ScAu2 in I4/mmm, no. 139 / DFT-LDA / volume: 17 Å³/atom
fluorite-type AuGa2 / GGA-PBE / volume: 20 Å³/atom [experiment: volume = 18.57 Å³/atom (diffraction)]
theta-Al2Cu / PET-OMAD-S (machine-learned potential) / volume: 14 Å³/atom [experiment: volume = 14.96 Å³/atom (diffraction)]
B2 AuZn, +0.5% axial strain in the [111] direction / MACE-MPA-0 (machine-learned potential) / volume: 16 Å³/atom [experiment: unstrained AuZn (Pm-3m): volume = 15.48 Å³/atom (diffraction)]
Ga3BP4 in P-43m, no. 215 / GGA-PBE / volume: 19 Å³/atom
fluorite-type silica / DFT-LDA / volume: 8 Å³/atom [experiment: SiO2 (P3221): volume = 12.58 Å³/atom (298 K, diffraction)]
γ-MoC in P-6m2, at 10 GPa / GGA-PBE / volume: 10 Å³/atom
B1 strontium telluride / MS2 / volume: 38 Å³/atom
CdTe (cadmium telluride), -1% axial strain in the [111] direction / revTPSS / volume: 35 Å³/atom [experiment: unstrained CdTe (F-43m): volume = 34.01 Å³/atom (diffraction)]
MgZn2O3 in I4/mmm, no. 139, -1.5% axial strain in the [001] direction / MS2 / volume: 10 Å³/atom
zinc-blende ZnS, -1% (001) biaxial strain / Stillinger-Weber (force field) / volume: 20 Å³/atom [experiment: unstrained ZnS (F-43m): volume = 20.51 Å³/atom (diffraction)]
Ti3W3Al2 in R32 / GGA-PBE / volume: 16 Å³/atom
VTaN2 in Imm2, no. 44 / GGA-PBE / volume: 10 Å³/atom
RuIrAgMo in P3m1, no. 156 / PET-MAD-S 1.6 (machine-learned potential) / volume: 15 Å³/atom
BaAlGe in P-6m2, no. 187 / PBE+D3(BJ) / volume: 28 Å³/atom
Ag (silver), +1.5% (001) biaxial strain / DFT-LDA / volume: 16 Å³/atom [experiment: unstrained Ag (Fm-3m): volume = 16.87 Å³/atom (diffraction)]
AlBAs2 in R3m, no. 160 / PET-OMAD-S (machine-learned potential) / volume: 18 Å³/atom
zinc-blende beryllium telluride, under an applied pressure of 6 GPa / GGA-PBEsol / volume: 20 Å³/atom
In2AlN3 in I-4m2 / optB86b-vdW / volume: 14 Å³/atom
Ni2Si in I4/mmm / MACE-MPA-0 (machine-learned potential) (remark: doubtful) / volume: 13 Å³/atom [experiment: Ni2Si (P63/mmc): volume = 10.51 Å³/atom (diffraction)]
ordered Si0.5Sn0.5 in P-6m2, no. 187, +0.75% (0001) biaxial strain / GGA-PBEsol / volume: 27 Å³/atom
D022 vanadium trialuminide in I4/mmm, no. 139, under an applied pressure of 6 GPa / r²SCAN / volume: 14 Å³/atom
Ti2CGe MAX phase / r²SCAN / volume: 13 Å³/atom
hexagonal diamond silicon / MS2 / volume: 20 Å³/atom [experiment: Si (Fd-3m): volume = 20.02 Å³/atom (diffraction)]
MgS in F-43m / PET-OMat-S (machine-learned potential) / volume: 23 Å³/atom [experiment: MgS (Fm-3m): volume = 17.61 Å³/atom (diffraction)]
CsCl-type ZnY / GGA-PBE / volume: 23 Å³/atom [experiment: volume = 22.90 Å³/atom (diffraction)]
HfMoCP in P3m1, no. 156 / r²SCAN / volume: 14 Å³/atom
ordered Ga0.5Al0.5P in P3m1, no. 156 / GFN1-xTB (tight binding) / volume: 22 Å³/atom
ZnO (zinc oxide), +2.4% (0001) biaxial strain / GGA-PBE / volume: 13 Å³/atom [experiment: unstrained ZnO (P63mc): volume = 11.90 Å³/atom (293 K, diffraction)]
NaCl-type barium telluride / GGA-PBEsol / volume: 42 Å³/atom [experiment: volume = 42.62 Å³/atom (diffraction)]
wurtzite boron phosphide, under an applied pressure of 8 GPa / GFN1-xTB (tight binding) / volume: 11 Å³/atom [experiment: BP (F-43m) at ambient pressure: volume = 11.68 Å³/atom (diffraction)]
Ga3P2As in I-4m2, no. 119 / PBEsol+D3 / volume: 21 Å³/atom